rhombohedral MoRh (R-3m, no. 166) | PBE+SOC | density of states within about 0.2 eV of the Fermi energy 0.904 states/eV per atom | mean Fermi speed 5.887 10⁵ m/s
tetragonal TlInSe2 (I4/mcm) | DFT (PBEsol) | cell volume per atom 27 Å^3/atom [measured: volume 27.77 Å³/atom (diffraction)]
Li3CuF6 (Pna21) | LAK (remark: doubtful: it includes the strain energy of another functional's geometry) | formation energy per atom -2.7 eV per atom
rhombohedral NiMnSSe (R3m, no. 160) | PET-OMat-S (machine-learned potential) | GH 38.32 GPa | VRH Young's modulus 99.08 GPa | single-crystal elastic constant C11 129.2 GPa | single-crystal elastic constant C12 40.90 GPa | single-crystal elastic constant C13 60.26 GPa | single-crystal elastic constant C33 141.0 GPa
monoclinic CaLa2ZrO6 (P2_1/c, no. 14) | DFT (PBE) (remark: doubtful) | direction-averaged hole mass mh (harmonic mean) 2.770 m_e
rhombohedral Lu4ScGaAl2O12 (R3, no. 146), -1.2% [1-100] uniaxial strain | DFT (PBEsol) | cell length a 5.276 Å | c 28.12 Å | theoretical density 7.729 g/cm^3 | average nearest-neighbor distance 1.993 Å | minimum first-shell distance around O 1.925 Å | maximum distance from O to its first-shell neighbors 2.308 Å
monoclinic Ca2InVO6 (P2_1/c, no. 14) | DFT (PBE) | cell length a 8.157 Å | lattice constant b 5.384 Å | c 5.630 Å | theoretical density 4.593 g/cm^3 | average nearest-neighbor distance 2.016 Å | lattice parameter β (conventional cell) 90.54 deg
monoclinic GeSi2N4 (Pm, no. 6), -3% equibiaxial strain in (100), other strain components zero | RPBE | effective mass of electrons 0.45 m_e
AgFeC2O6 (R-3), -1% uniaxial strain along [0001] | DFT (r2SCAN) (remark: not the ground state) | calculated energy band gap 0.9 eV
simple cubic Se (Pm-3m, no. 221), under 4.5 GPa pressure | DFT (PBE) | density of states within about 0.2 eV of the Fermi energy 0.445 states/eV per atom | mean Fermi speed 16.97 10⁵ m/s
alpha-Sr2CrO4 (I4/mmm), at 6 GPa | r²SCAN+rVV10 | density of states within about 0.2 eV of the Fermi energy 0.364 states/eV per atom | spin polarization near EF 100 % | maximum site-projected spin moment 1.957 Bohr magnetons
GaAlPSb (R3m) | DFT (PBEsol) (remark: without LO-TO splitting) | maximum zone-center phonon frequency (no LO-TO splitting) 378 1/cm
rhombohedral WTaCAl (R3m, no. 160) | MACE-MPA-0 (machine-learned potential) | single-crystal elastic constant C44 29.66 GPa | VRH Poisson's ratio 0.357 | longitudinal sound speed in the polycrystalline material 4.631 km/s | polycrystalline shear wave velocity 2.185 km/s | elastic Debye temperature θD 302.0 K
orthorhombic FePb2TaO6 (Pmm2, no. 25) | DFT (PBE) | theoretical density 9.302 g/cm^3 | average nearest-neighbor distance 2.061 Å | cell length a 3.980 Å | lattice constant b 8.270 Å | c 4.052 Å | average nearest-neighbor distance at the 6-coordinate Fe site 2.059 Å
orthorhombic Cs2Tl2Br3Cl3 (Fmm2, no. 42) | r²SCAN+D4 | direction-averaged hole mass mh (harmonic mean) 0.530 m_e
KPd2As2 (P4/mmm) | PET-OMat-S (machine-learned potential) (remark: without LO-TO splitting) | maximum zone-center phonon frequency (no LO-TO splitting) 202 1/cm
AgAl3 (C2/m), -1.6% biaxial strain in the (001) plane | SevenNet-l3i5 (machine-learned potential) | cell volume per atom 17 Å^3/atom
orthorhombic ordered Sn0.5Ge0.5S (Cmc2_1, no. 36) | rev-vdW-DF2 | calculated energy band gap 0.8 eV
tetragonal Sr2TiNbO6 (P4/mmm, no. 123) | MACE-MPA-0 (machine-learned potential) (remark: without LO-TO splitting) | maximum zone-center phonon frequency (no LO-TO splitting) 562 1/cm
orthorhombic NbMnP (Pnma, no. 62), -3% [010] uniaxial strain | DFT (PBE) | cell length a 6.264 Å | lattice constant b 3.468 Å | c 7.239 Å | theoretical density 7.553 g/cm^3 | average nearest-neighbor distance 2.380 Å | minimum first-shell distance around Mn 2.282 Å [measured: NbMnP (Pnma): a = 6.182, b = 3.557, c = 7.219 Å (single crystal, 293 K, single-crystal X-ray diffraction, on the paper's own axes)]
monoclinic ZrHfCN (Cm, no. 8), biaxial ε∥ = +1%, (010) plane | revPBE | density of states within about 0.2 eV of the Fermi energy 0.249 states/eV per atom | strain-induced change in total energy 4.009 meV per atom | average of the two in-plane principal stresses (tension taken as positive) 5.018 GPa
In4PNSb2 (Pmm2) | PET-OMat-S (machine-learned potential) | cell volume per atom 28 Å^3/atom
hexagonal ordered Sr0.5Ca0.5Pt5 (P6/mmm, no. 191), keeping the BaSrPt10 lattice | DFT-LDA | calculated energy band gap 0.0 eV
orthorhombic La2YTaO7 (Cmmm, no. 65) | SevenNet-0+D3(BJ) (machine-learned potential) (remark: without LO-TO splitting) | maximum zone-center phonon frequency (no LO-TO splitting) 703 1/cm
ordered WSe1.5Te0.5, 2D sheet, ε_biax = -1% in plane | MACE-MPA-0+D3(BJ) (machine-learned potential) | strain-induced change in total energy 2.934 meV per atom | average in-plane stress (tensile positive) -1.456 N/m
orthorhombic ordered Ta0.25Nb0.75C (Pmm2, no. 25), biaxial ε∥ = +1.2%, (100) plane | DFT (r2SCAN) | density of states within about 0.4 eV of the Fermi energy 0.219 states/eV per atom
monoclinic ZrW2MoN4 (P2/m, no. 10), -3% equibiaxial strain in (001), other strain components zero | DFT (PBEsol) | average nearest-neighbor distance 2.138 Å | minimum first-shell distance around Zr 2.200 Å | maximum distance from Zr to its first-shell neighbors 2.211 Å
Sb4S3SeTe2, 2D sheet, +4% uniaxial strain along the shortest lattice vector, other dimensions fixed | DFT (PBEsol) | strain-induced change in total energy 9.387 meV per atom | 2D uniaxial stress σ (positive in tension) 2.618 N/m
CoCl2, 2D sheet | DFT (PBEsol) (remark: without LO-TO splitting) | maximum zone-center phonon frequency (no LO-TO splitting) 272 1/cm
Hf3ZrS8 (I-42m) | DFT (PBEsol) | effective mass of electrons 0.22 m_e
Ag4ClI3 (Cm), at 0.5 GPa | DFT (PBE) | calculated min. direct gap 1.163 eV
orthorhombic PtAgCuAl (Pmmm, no. 47), under uniaxial strain of +1% in the [010] direction, other dimensions fixed | MACE-MPA-0 (machine-learned potential) | strain-induced change in total energy 0.996 meV per atom | σ_uniaxial (tensile > 0) 2.161 GPa